BeCd3S4 [I-42m], +2% [110] uniaxial strain, lateral dimensions fixed by TASK → mean electron mass 0.25 m_e
Sc6TeO12 [R-3], under an applied pressure of 4 GPa by DFT (r2SCAN) → volume 11.2 Å³/atom
Bi2ScSbTe6 [Pm] by r2SCAN+rVV10 → calculated band gap 0.80 eV
CoAu7 [I4/mmm] by DFT (PBEsol) (remark: not the ground state) → calculated band gap 0.00 eV
InSeO3F [P-1] by MS-B86bl (remark: doubtful: it includes the strain energy of another functional's geometry) → energy of formation -1.27 eV/atom
Au3VTe4 [P-42m] by DFT (r2SCAN) → volume 27.6 Å³/atom
Ni2AuCuIn8 [P422] by r2SCAN+rVV10 → volume 19.2 Å³/atom
alpha-rhombohedral B by HSE03 → calculated band gap 1.86 eV; vs observed: B (phase not stated): band gap = 1.55 eV (298 K)
Ga2Al5Sb7 [R3m], -1% biaxial strain in the (0001) plane by SevenNet-l3i5 (machine-learned potential) → volume 29.7 Å³/atom
ScPtCo2 [P4/mmm], parallel spins by DFT (r2SCAN) (remark: doubtful: it relaxed to a cell whose proportions differ from the given one's by over 8%) → density of states within about 0.4 eV of the Fermi level 0.507 states/eV per atom, spin polarisation near the Fermi level -72.98 %, largest spin moment on one atom 1.696 μB
CuAgCdSiSe2Te2 [P1] by DFT (PBEsol) → volume 25.9 Å³/atom
LuPd2Sb [Fm-3m] by DFT (PBEsol) (remark: doubtful: the cell is unstable against strain in DFT) → elastic constant C11 114.8 GPa, elastic constant C12 134.9 GPa, elastic constant C44 51.31 GPa
RbInMo2O8 [P-3m1] by optB88-vdW → calculated smallest direct gap 4.253 eV
B7Bi3As2Sb2 [R3m] by DFT (r2SCAN) → density 7.260 g/cm³, mean distance to the nearest neighbour 2.209 Å, lattice constant a 3.699 Å, lattice constant c 63.47 Å, mean distance from the Bi site to its 4 nearest neighbours 2.320 Å
CdNbF6 [Fm-3m], on the lattice of PbNbF6 by DFT (r2SCAN) (remark: doubtful: two programs disagree under PBEsol) → density of states within about 0.2 eV of the Fermi level 1.987 states/eV per atom
Sc4CdCu2Zn [R-3m], +0.75% biaxial strain in the (0001) plane by hybrid DFT (HSE06) → volume 19.2 Å³/atom
TiPd7 [Fm-3m], under an applied pressure of 3 GPa by hybrid DFT (HSE06) → volume 14.6 Å³/atom
Ti5C4N [Immm] by revTPSS → density of states within about 0.2 eV of the Fermi level 0.200 states/eV per atom
Sr5LaN4 [C2/m] by DFT (r2SCAN) → shortest distance from Sr to its first shell of neighbours 2.515 Å, longest distance from Sr to its first shell of neighbours 2.781 Å
Rb2TeO2F4 [I4/m] by hybrid DFT (HSE06) → volume 20.0 Å³/atom
Na2TlPO4 [I-42m] by MS1 (remark: doubtful) → hole mass (harmonic mean over directions) 0.888 m_e
C3H9BrSn [P21/m] by vdW-DF-cx (remark: doubtful) → hole mass (harmonic mean over directions) 3.008 m_e
HfMoS3Te [P3m1] by DFT (LDA) (remark: doubtful: it includes the strain energy of another functional's geometry) → energy of formation -0.91 eV/atom
LaPt4Al2 [I4/mmm] by MACE-MPA-0 (machine-learned potential) → lowest optical phonon at the zone centre (negative if imaginary) -66.35 cm⁻¹
La4Ir3Zn [Pmm2], +4.5% [100] uniaxial strain, lateral dimensions fixed by DFT (r2SCAN) → mean distance to the nearest neighbour 2.863 Å, shortest distance from La to its first shell of neighbours 2.814 Å, longest distance from La to its first shell of neighbours 3.459 Å
Cs3SO4H [P-43m] by SevenNet-l3i5 (machine-learned potential) (remark: without LO-TO splitting) → top optical phonon 1006 cm-1
ordered CdS0.2Se0.2Te0.6 [R3m] by DFT (r2SCAN) → lattice constant a 4.483 Å, lattice constant c 54.96 Å, density 5.499 g/cm³, mean distance to the nearest neighbour 2.696 Å
Rb3ClBr2 [P-3m1], on the lattice of Cs3ClBr2 by MACE-MPA-0+D3(BJ) (machine-learned potential) → shear modulus (Hill average) 5.21 GPa, Young's modulus (Hill average) 12.39 GPa, elastic constant C11 13.51 GPa, elastic constant C12 3.24 GPa, elastic constant C13 3.21 GPa, elastic constant C33 13.16 GPa
C4H10N2O4 [P212121], (001) in-plane biaxial strain of -1% by rVV10 → volume 7.8 Å³/atom; vs observed: unstrained C4H10N2O4 (P212121): volume = 8.11 Å³/atom (diffraction)
Hf2AuNiCu2In2 [P-4m2] by HSE12s+SOC → calculated band gap 0.00 eV
Ta2WS2Se4 [P3m1] by DFT (LDA) → volume 20.2 Å³/atom
BeAg2GeS4 [I-42m], keeping the BeAg2SnS4 lattice by DFT (PBEsol) → elastic constant C33 92.69 GPa, elastic constant C44 34.94 GPa, Poisson's ratio (Hill average) 0.294, longitudinal speed of sound in a polycrystal 4.588 km/s, transverse speed of sound in a polycrystal 2.479 km/s, elastic Debye temperature 301.0 K